With DFT-r2SCAN, we obtain for GdRh2Si2 in I4/mmm a cohesive energy per atom of 6.01 eV atom⁻¹. With DFT-r2SCAN, we obtain for Cu2Se4SnZn in I-42m an enthalpy of formation of -0.47 eV atom⁻¹. Experiment gives Cu2Se4SnZn (I-4) a formation enthalpy of -392 kJ/mol (calorimetry of direct synthesis from the elements).